With r2SCAN, we obtain for the (110) facet of MgRhNiIn (F-43m) (t_film = 6.6 Å) an electronic density of states near the Fermi level (within about 0.2 eV) of 0.426 states/eV per atom. With HSE06, we obtain for Cl substituting for O (site 3 of 4) in Cu3Nb2O8 (P-1) (6.25% Cl) (remark: not the ground state; doubtful: the run may have ended in a false, metastable or unconverged electronic or spin state) a calculated widest gap in the density of states around E_F of 2.284 eV and a calculated HOMO-LUMO gap of 0.000 eV. In the lab, Cu3Nb2O8 (P-1) shows a band gap of 2.5 eV (film, 145 nm, 295 K, UV-vis absorption edge). Calculations on the (001) facet of TiTaSn (I4/mmm) (t_film = 7.3 Å) with PBEsol+DMFT yield a max. long-lived d moment (PM state) of 0.247 Bohr magnetons, a maximum equal-time d-shell moment of 1.660 Bohr magnetons and a mass enhancement m*/m of 1.184. Calculations on the point defect Hf_Sb in tetradymite-type Sb2SeTe2 (1/14 substitution) with rVV10 yield a lattice constant a of 4.321 Å, a c-axis lattice parameter of 29.94 Å, an average bond length at the dopant site (6 nearest neighbors) of 2.848 Å and a relative change in volume per atom of 0.310 %. Calculations on the point defect P_Ge (site 3 of 3) in Ge5Si3 (P-4m2) (1/20 substitution) with GFN1-xTB (tight binding) yield a calculated widest gap in the density of states around E_F of 0.265 eV and a calculated HOMO-LUMO gap of 0.000 eV. Calculations on the (100) surface of NbWMo2 (Immm) (6.3 Å film) with HSE06 yield an electron work function of 4.0 eV. With r2SCANh, we obtain for Al6C3N2 (R-3m) a calculated widest gap in the density of states around E_F of 0.502 eV and a calculated HOMO-LUMO gap of 0.502 eV. With PBEsol, we obtain for the point defect Ge_Ga in LaRu2Ga3 (P6/mmm) (1/18 substitution) an electronic density of states near the Fermi level (within about 0.4 eV) of 0.796 states/eV per atom. With r2SCAN, we obtain for ZrIn2Al (I4/mmm) an electronic density of states near the Fermi level (within about 0.4 eV) of 0.322 states/eV per atom. With LDA, we obtain for VCoPt14 (P4/mmm) an electronic density of states near the Fermi level (within about 0.4 eV) of 1.297 states/eV per atom, a spin polarisation in the vicinity of the Fermi level of -9.34 % and a largest local magnetic moment (spin contribution) of 1.968 Bohr magnetons. Calculations on a neutral Mg vacancy in MgSc2Hf (R-3m) (36-atom cell, from the pure elements) with PBEsol (remark: doubtful: it relaxed to a cell whose proportions differ from the given one's by over 8%) yield an E_f of 1.5 eV. With optB88-vdW, we obtain for MoSSe (R3m) a cell volume per atom of 20 Å^3/atom. With r2SCAN+rVV10, we obtain for the (10-10) facet of Hf2Ni4ZnAl (P-3m1) (t_film = 10.5 Å) an electron work function of 3.9 eV. Calculations on a freestanding sheet of Mg2Ga2S2Se3 (P-3m1) (2-layer slab) with r2SCAN+D3(BJ) yield an electron affinity χ of 3.8 eV. Calculations on V3Co7 (C2/m) with PBEsol+DMFT yield a max. long-lived d moment (PM state) of 0.249 Bohr magnetons, a maximum equal-time d-shell moment of 1.855 Bohr magnetons and a mass enhancement m*/m of 1.476. With r2SCAN, we obtain for a neutral Fe-on-Pt antisite in FeRh2Pt (P4/mmm) (32-atom cell) an electronic density of states near the Fermi level (within about 0.4 eV) of 0.772 states/eV per atom, a spin polarisation in the vicinity of the Fermi level of 3.31 %, a total magnetic moment per cell of 37.49 Bohr magnetons and a largest local magnetic moment (spin contribution) of 3.448 Bohr magnetons. With PBEsol, we obtain for the neutral point defect V_Sc (15-fold site) in Sc5As3 (P63/mcm) (48-site supercell, μ_Sc at the Sc-rich limit) an E_f of 2.4 eV. Calculations on the (110) facet of V5Sb4 (I4/m) (t_film = 6.9 Å) with LDA yield a calculated band gap of 0.0 eV. Calculations on PbTiO3 (P21/m) with HSE06 yield a calculated widest gap in the density of states around E_F of 4.192 eV and a calculated HOMO-LUMO gap of 4.192 eV. With optB88-vdW, we obtain for Se substituting for Te in NiTe (R3m) (1 in 15) an electronic density of states near the Fermi level (within about 0.4 eV) of 0.568 states/eV per atom. Calculations on the neutral point defect V_Ge in LaPt6Ge3Si (P-6m2) (33 atoms per supercell, pure elements as reference) with r2SCAN+SOC (remark: doubtful: it includes the strain energy of another functional's geometry) yield an E_f of 1.1 eV. With r2SCAN, we obtain for AuIn3 (Pmmn) a heat of formation of -0.1 eV atom⁻¹. With HSE06, we obtain for the (010) facet of RbInP (C2/m) (t_film = 6.2 Å) a surface energy γ of 0.5 J/m^2. Calculations on Cd2Zn3S4Se (Imm2) with Stillinger-Weber (force field) yield a frequency of the lowest Γ-point optical mode (negative values denote imaginary frequencies) of 51.97 1/cm. Calculations on the neutral point defect V_Pd (site 3 of 4) in HfPd9Sn2 (P4/mmm) (cell size N_atoms = 24) with HSE06 yield an electronic density of states near the Fermi level (within about 0.4 eV) of 0.197 states/eV per atom. Calculations on a neutral Sb vacancy in LiAcSbH (P3m1) (32-atom cell, from the pure elements) with HSE06 (remark: doubtful: it includes the strain energy of another functional's geometry) yield an E_f of 4.1 eV. Calculations on the (100) facet of BaInGa2Ge (C2) (t_film = 4.8 Å) with PBEsol yield a surface energy γ of 0.6 J/m^2. Calculations on a freestanding sheet of InGaSSe (P3m1) (4-layer slab) with PBEsol+D3(BJ) yield a calculated band gap of 0.9 eV. With r2SCAN, we obtain for the neutral point defect F_i in Cs2KCrBr6 (Fm-3m) (cell size N_atoms = 30) a total magnetic moment per cell of 8 Bohr magnetons and a largest local magnetic moment (spin contribution) of 2.951 Bohr magnetons. With MS0, we obtain for Rb4TeSSe4 (Cm) a cell volume per atom of 36 Å^3/atom. Calculations on the neutral point defect H_i in Sn3Ge5 (P-4m2) (32-site supercell, μ_Sn at the Sn-rich limit) with PBEsol yield an E_f of 0.9 eV. With SevenNet-l3i5 (machine-learned potential), we obtain for the (001) facet of SbP5 (P21/m) (t_film = 10.8 Å) a surface energy γ of 0.2 J/m^2.